DFT results

1. SnPb4SSe4 (I4/m): r2SCAN atomic volume 28.5 Å³ per atom
2. Ti5V7 (P-3m1): r2SCAN atomic volume 15.0 Å³ per atom
3. AlYN2 (P4/mmm): HSE06 atomic volume 11.9 Å³ per atom
4. Ti5C4O (Immm): MACE-MPA-0 (machine-learned potential) atomic volume 10.1 Å³ per atom
5. Co3Ti2Si (P6_3/mmc): MACE-MPA-0 (machine-learned potential) atomic volume 12.3 Å³ per atom
6. lead tetragermanate (P-6c2): r2SCAN atomic volume 13.8 Å³ per atom; vs experimental value: PbGe4O9 (C2): volume 12.59 Å³/atom (diffraction)
7. CdK2O2 (Pbcn): r2SCAN+D3(BJ)-ATM atomic volume 18.8 Å³ per atom; vs experimental value: volume 19.20 Å³/atom (diffraction)
8. double perovskite CoFeLa2O6 (R-3): PBEsol atomic volume 11.2 Å³ per atom
9. AgAu3Sr2 (Cm): r2SCAN atomic volume 24.8 Å³ per atom
10. MgSnO3 (Cmcm): r2SCAN atomic volume 10.8 Å³ per atom
11. Fe4RuZr5 (P4/mmm): MACE-MPA-0 (machine-learned potential) atomic volume 16.3 Å³ per atom
12. Hf3Zr2S2Se8 (Cm): rVV10 atomic volume 25.3 Å³ per atom